compound & symmetry & system & method & remark & result & experimental value \\
\hline
RuPd5 & C2/m & - & HSE & - & electronic density of states near the Fermi level (within about 0.2 eV) 0.731 states/eV per atom & - \\
tetragonal PdSi$_2$ & I4/mmm, tetragonal & - & r²SCAN & - & electronic density of states near the Fermi level (within about 0.2 eV) 0.409 states/eV per atom; average Fermi velocity 7.618 10⁵ m/s; ΔE relative to C2/m 250.6 meV/atom & - \\
orthorhombic NiAgCuAl & Pmmm, orthorhombic & +3% equibiaxial strain in (001) & LAK & - & electronic density of states near the Fermi level (within about 0.2 eV) 0.419 states/eV per atom; average Fermi velocity 5.974 10⁵ m/s & - \\
Fe7Co2 & P-3m1 & +0.5% biaxial strain in the (0001) plane & optPBE-vdW & - & electronic density of states near the Fermi level (within about 0.2 eV) 0.544 states/eV per atom; near-E$_F$ spin polarization -7.61 %; largest atomic spin magnetic moment 2.608 μ_B; E$_{strained}$ − E$_{unstrained}$ 0.593 meV/atom; average in-plane stress (tensile positive) 1.852 GPa & - \\
monoclinic NbPd$_2$CoSi$_4$ & Pm, monoclinic & - & OFR2 & - & electronic density of states near the Fermi level (within about 0.2 eV) 0.372 states/eV per atom & - \\
trigonal Mg$_6$Ni$_2$Ag & P$\bar{3}$m1, trigonal & cell parameters taken from Mg$_6$Ir$_2$Ag & MS2 & - & electronic density of states near the Fermi level (within about 0.2 eV) 0.457 states/eV per atom & - \\
tetragonal Ti$_2$VSi$_2$ & P4/mbm, tetragonal & cell parameters taken from Hf$_2$VSi$_2$ & SCAN+rVV10 & - & electronic density of states near the Fermi level (within about 0.2 eV) 0.553 states/eV per atom & - \\
rhombohedral Co$_4$Ag$_3$ & R$\bar{3}$m, rhombohedral & under uniaxial strain of +1.5% in the [11$\bar{2}$0] direction, other dimensions fixed & GGA-PBEsol & - & electronic density of states near the Fermi level (within about 0.2 eV) 0.648 states/eV per atom; near-E$_F$ spin polarization -53.50 %; largest atomic spin magnetic moment 1.761 μ_B; E$_{strained}$ − E$_{unstrained}$ 2.573 meV/atom; σ$_{uniaxial}$ (tensile > 0) 4.041 GPa & - \\
tetragonal La$_2$MnRu$_3$As$_4$ & P$\bar{4}$m2, tetragonal & cell parameters taken from La$_2$MnCo$_3$As$_4$ & GGA-PBEsol & - & electronic density of states near the Fermi level (within about 0.2 eV) 0.781 states/eV per atom; near-E$_F$ spin polarization -21.51 %; largest atomic spin magnetic moment 2.020 μ_B & - \\
tetragonal FePd$_4$Ni$_4$ & I4/mmm, tetragonal & +3% (110) biaxial strain, out-of-plane dimension fixed & r²SCAN & - & electronic density of states near the Fermi level (within about 0.2 eV) 0.800 states/eV per atom; near-E$_F$ spin polarization -66.58 %; largest atomic spin magnetic moment 3.444 μ_B; E$_{strained}$ − E$_{unstrained}$ 26.17 meV/atom; average in-plane stress (tensile positive) 9.877 GPa & - \\
triclinic TlHO & P$\bar{1}$, triclinic & - & LDA & doubtful: it relaxed to a cell whose proportions differ from the given one's by over 8% & electronic density of states near the Fermi level (within about 0.2 eV) 0.075 states/eV per atom & - \\
D022 NbPd$_3$ & - & at 8 GPa & TPSS & - & electronic density of states near the Fermi level (within about 0.2 eV) 0.454 states/eV per atom; average Fermi velocity 4.678 10⁵ m/s & - \\
tetragonal EuRu$_2$SiP & I4mm, tetragonal & - & r²SCAN & - & electronic density of states near the Fermi level (within about 0.2 eV) 0.761 states/eV per atom; near-E$_F$ spin polarization 52.71 %; largest atomic spin magnetic moment 6.384 μ_B & - \\
trigonal Ag$_8$Li & P$\bar{3}$m1, trigonal & uniaxial strain ε = -2.25% along [0001] & MN15-L & - & electronic density of states near the Fermi level (within about 0.2 eV) 0.265 states/eV per atom & - \\
rhombohedral Mo$_3$Ru$_3$Ga$_2$ & R3m, rhombohedral & +3% (0001) biaxial strain, out-of-plane dimension fixed & HSE & - & electronic density of states near the Fermi level (within about 0.2 eV) 0.131 states/eV per atom; E$_{strained}$ − E$_{unstrained}$ 44.80 meV/atom; average in-plane stress (tensile positive) 15.46 GPa & - \\
orthorhombic Nb$_5$Pb & Cmmm, orthorhombic & - & GGA-PBEsol & - & electronic density of states near the Fermi level (within about 0.2 eV) 0.837 states/eV per atom & - \\
rhombohedral Mg$_2$SnHg$_2$S$_5$ & R3m, rhombohedral & - & revTPSS & - & electronic density of states near the Fermi level (within about 0.2 eV) 0.146 states/eV per atom & - \\
trigonal Ti$_3$TaTl$_2$C$_2$ & P3m1, trigonal & at 3 GPa & r²SCAN & - & electronic density of states near the Fermi level (within about 0.2 eV) 0.353 states/eV per atom & - \\
tetragonal Hf$_4$ZrRh & P4/mmm, tetragonal & uniaxial strain ε = +1% along [001] & GGA-PBEsol & - & electronic density of states near the Fermi level (within about 0.2 eV) 1.011 states/eV per atom; E$_{strained}$ − E$_{unstrained}$ 0.236 meV/atom; σ$_{uniaxial}$ (tensile > 0) 0.659 GPa & - \\
tetragonal VNi$_4$S$_4$ & I$\bar{4}$2m, tetragonal & - & BLYP & - & electronic density of states near the Fermi level (within about 0.2 eV) 1.038 states/eV per atom & - \\
ZrTi3Ge2 & Fmm2 & +2.4% uniaxial strain along [100], other dimensions held & r²SCAN & - & electronic density of states near the Fermi level (within about 0.2 eV) 0.565 states/eV per atom; E$_{strained}$ − E$_{unstrained}$ 7.286 meV/atom; σ$_{uniaxial}$ (tensile > 0) 5.562 GPa & - \\
rhombohedral Ca$_2$Co$_3$Ag & R$\bar{3}$m, rhombohedral & - & vdW-DF-C09 & - & electronic density of states near the Fermi level (within about 0.2 eV) 0.806 states/eV per atom; near-E$_F$ spin polarization -47.63 %; largest atomic spin magnetic moment 1.265 μ_B & - \\
hexagonal Hf$_6$VSb$_2$ & P$\bar{6}$2m, hexagonal & [1$\bar{1}$00], [0001] shear strain component = +3.6% & r²SCAN & - & electronic density of states near the Fermi level (within about 0.2 eV) 0.742 states/eV per atom; E$_{strained}$ − E$_{unstrained}$ 7.156 meV/atom; shear component of the stress tensor 3.017 GPa & - \\
In2Ga2AsSb3 & R-3m & -1.5% uniaxial strain along [0001] & GGA-PBEsol & doubtful & electronic density of states near the Fermi level (within about 0.2 eV) 0.582 states/eV per atom & - \\
triclinic V$_2$WSiGe$_5$ & P1, triclinic & under uniaxial strain of -3.6% in the [010] direction, other dimensions fixed & r²SCAN & - & electronic density of states near the Fermi level (within about 0.2 eV) 0.458 states/eV per atom; σ$_{uniaxial}$ (tensile > 0) -13.00 GPa & - \\
Ag2CuIn2 & I4mm & - & HSE & - & electronic density of states near the Fermi level (within about 0.2 eV) 0.253 states/eV per atom & - \\
tetragonal In$_2$GeTe$_4$ & I$\bar{4}$m2, tetragonal & cell parameters taken from Bi$_2$GeTe$_4$ & r²SCAN & - & electronic density of states near the Fermi level (within about 0.2 eV) 0.546 states/eV per atom & - \\
rhombohedral Bi$_3$Se$_4$ & R$\bar{3}$m, rhombohedral & uniaxial strain ε = +2% along [0001] & TM & - & electronic density of states near the Fermi level (within about 0.2 eV) 0.372 states/eV per atom & - \\
orthorhombic Pd$_5$AuBi$_4$ & Immm, orthorhombic & cell parameters taken from Pd$_5$AuSn$_4$ & GGA-PBEsol & - & electronic density of states near the Fermi level (within about 0.2 eV) 0.431 states/eV per atom & - \\
fcc iridium & Fm$\bar{3}$m, cubic & - & GGA-PBEsol & - & electronic density of states near the Fermi level (within about 0.2 eV) 0.899 states/eV per atom; average Fermi velocity 8.054 10⁵ m/s; VRH shear modulus G 243.7 GPa; Hill-averaged Young's modulus 604.5 GPa; C11 643.0 GPa; C12 260.2 GPa & shear modulus = 210 GPa (fcc), Young's modulus = 530 GPa, C11 = 580 GPa (single crystal, 300 K), C12 = 242 GPa (single crystal, 300 K) \\
trigonal ZrTaSTe$_3$ & P3m1, trigonal & -3% equibiaxial strain in (0001) & LDA & - & electronic density of states near the Fermi level (within about 0.2 eV) 0.656 states/eV per atom & - \\
Ta5Cr4 & I4/mmm & -3% biaxial strain in the (110) plane & AM05 & - & electronic density of states near the Fermi level (within about 0.2 eV) 0.790 states/eV per atom & - \\